[r2SCAN meta-GGA] Zr4RuPt3Si4 in Pm: D(E) averaged from about 0.4 eV below to about 0.4 eV above EF = 0.479 states/eV per atom
[optB88-vdW] SnSi7C4Ge4 in #156, at 5 GPa (remark: doubtful: the cells may differ in a second way, such as a distortion that only some of them made, so their differences needn't come from the stated change): D(E) averaged from about 0.4 eV below to about 0.4 eV above EF = 0.286 states/eV per atom
[vdW-DF2] KIr4O8 in #87, +2% uniaxial strain along [001], other dimensions held (remark: doubtful: the average over energy may be far from the value at the Fermi level itself, and can even change the other way): D(E) averaged from about 0.4 eV below to about 0.4 eV above EF = 0.553 states/eV per atom
[DFT (PBEsol)] HfZrAlN3 in P3m1: D(E) averaged from about 0.4 eV below to about 0.4 eV above EF = 0.178 states/eV per atom
[DFT-LDA] ordered Zr0.5Ti0.5Si2 in #12, +1% biaxial strain in the (010) plane: D(E) averaged from about 0.4 eV below to about 0.4 eV above EF = 0.316 states/eV per atom
[DFT-LDA] ordered SnSe0.25Te1.75 in #156, on the lattice of W4SeTe7: D(E) averaged from about 0.4 eV below to about 0.4 eV above EF = 0.628 states/eV per atom
[DFT (PBEsol)] La2Ni8AlGa in P-6m2, +2.25% shear strain between [1-100] and [0001]: D(E) averaged from about 0.4 eV below to about 0.4 eV above EF = 0.680 states/eV per atom, elastic strain energy = 1.437 meV per atom, shear component of the stress tensor = 1.419 GPa
[r2SCAN+rVV10] In2B4Sb3P3 in Amm2: D(E) averaged from about 0.4 eV below to about 0.4 eV above EF = 0.356 states/eV per atom
[vdW-DF-cx] FeMo2 in #164, P-3m1 order with 67% unlike pairs: D(E) averaged from about 0.4 eV below to about 0.4 eV above EF = 0.955 states/eV per atom, spin polarisation near the Fermi level = 23.80 %, maximum atom-resolved spin moment = 1.992 μB
[SCAN] Al3B3N5As in #156, on the lattice of Al3B3N5P (remark: doubtful: the cells may differ in a second way, such as a distortion that only some of them made, so their differences needn't come from the stated change): D(E) averaged from about 0.4 eV below to about 0.4 eV above EF = 0.110 states/eV per atom
[DFT (PBE)] ordered Zr0.25Ti0.75N in #139: D(E) averaged from about 0.4 eV below to about 0.4 eV above EF = 0.442 states/eV per atom, energy relative to the ordered P4/mmm structure = 5.841 meV per atom
[WC] cohenite (triiron carbide): D(E) averaged from about 0.4 eV below to about 0.4 eV above EF = 0.804 states/eV per atom, spin polarisation near the Fermi level = -31.77 %, maximum atom-resolved spin moment = 2.193 μB
[AM05] ordered Ta0.75Nb0.25C in #13: D(E) averaged from about 0.4 eV below to about 0.4 eV above EF = 0.317 states/eV per atom, energy relative to the ordered I4/mmm structure = -1.836 meV per atom
[SCAN] WAl2 in I41/amd, at 4 GPa: D(E) averaged from about 0.4 eV below to about 0.4 eV above EF = 0.668 states/eV per atom
[DFT (PBEsol)] YSc5N6 in #164: D(E) averaged from about 0.4 eV below to about 0.4 eV above EF = 0.044 states/eV per atom
[DFT (PBE)] δ-molybdenum mononitride in #186, -2% uniaxial strain along [0001]: D(E) averaged from about 0.4 eV below to about 0.4 eV above EF = 0.392 states/eV per atom, applied uniaxial stress (σ > 0 for tension) = -11.49 GPa
[DFT (PBE)] Sc5PtSb3 in #193, on the lattice of Sc5NiSb3: D(E) averaged from about 0.4 eV below to about 0.4 eV above EF = 0.912 states/eV per atom
[r2SCAN meta-GGA] SiMo4Ge7 in Pm, +1.5% biaxial strain in the (001) plane: D(E) averaged from about 0.4 eV below to about 0.4 eV above EF = 0.137 states/eV per atom, elastic strain energy = 7.332 meV per atom, average in-plane normal stress (+ tensile, − compressive) = 5.104 GPa
[DFT (PBEsol)] HfZrTi4N6 in #5: D(E) averaged from about 0.4 eV below to about 0.4 eV above EF = 0.407 states/eV per atom
[DFT-LDA] LuRe4Al8 in #139, at 4 GPa: D(E) averaged from about 0.4 eV below to about 0.4 eV above EF = 0.367 states/eV per atom
[r2SCAN meta-GGA] Ti4Mo4C5 in Cm, +2% biaxial strain in the (010) plane: D(E) averaged from about 0.4 eV below to about 0.4 eV above EF = 0.504 states/eV per atom, elastic strain energy = 13.31 meV per atom, average in-plane normal stress (+ tensile, − compressive) = 8.578 GPa
[DFT (PBEsol)] KCoF3 in P4/mmm, -2% uniaxial strain along [100]: D(E) averaged from about 0.4 eV below to about 0.4 eV above EF = 0.680 states/eV per atom, maximum atom-resolved spin moment = 2.631 μB, elastic strain energy = 1.622 meV per atom, applied uniaxial stress (σ > 0 for tension) = -1.993 GPa; vs expt.: unstrained KCoF3 (P4/mmm): ordered moment 3.33 μB (powder, for Co, neutron diffraction)
[optB88-vdW] Sr3Pt2S7 in C2/m, at 1 GPa (remark: doubtful): D(E) averaged from about 0.4 eV below to about 0.4 eV above EF = 0.460 states/eV per atom
[DFT-LDA] In6PAs3Sb2 in Cm: D(E) averaged from about 0.4 eV below to about 0.4 eV above EF = 0.353 states/eV per atom
[PBE+D3(BJ)] GaAlBAs3 in #186: D(E) averaged from about 0.4 eV below to about 0.4 eV above EF = 0.361 states/eV per atom
[DFT-LDA] ZrPt3Se8 in #10, +0.8% biaxial strain in the (001) plane: D(E) averaged from about 0.4 eV below to about 0.4 eV above EF = 0.289 states/eV per atom
[DFT-LDA] AuCu5Sn4Bi2 in #8, -2.25% biaxial strain in the (001) plane: D(E) averaged from about 0.4 eV below to about 0.4 eV above EF = 0.378 states/eV per atom
[DFT (PBEsol)] Ge3Si5C5Sn3 in #160, +4.5% biaxial strain in the (0001) plane, other dimensions held: D(E) averaged from about 0.4 eV below to about 0.4 eV above EF = 0.097 states/eV per atom
[DFT (PBEsol)] ordered CaMg1.75Zn0.25 in #38, +1% biaxial strain in the (001) plane: D(E) averaged from about 0.4 eV below to about 0.4 eV above EF = 0.667 states/eV per atom, average in-plane normal stress (+ tensile, − compressive) = 0.640 GPa
[DFT (PBE)] ordered PtGe0.375Si0.625 in #8, on the lattice of Ni8Ge3Si5: D(E) averaged from about 0.4 eV below to about 0.4 eV above EF = 0.205 states/eV per atom
[WC] ZrTi3Nb2N6 in P4/mmm: D(E) averaged from about 0.4 eV below to about 0.4 eV above EF = 0.443 states/eV per atom
[r2SCAN meta-GGA] TaNb2N3 in P21/m, -2% uniaxial strain along [001]: D(E) averaged from about 0.4 eV below to about 0.4 eV above EF = 0.396 states/eV per atom, elastic strain energy = 0.820 meV per atom, applied uniaxial stress (σ > 0 for tension) = -1.047 GPa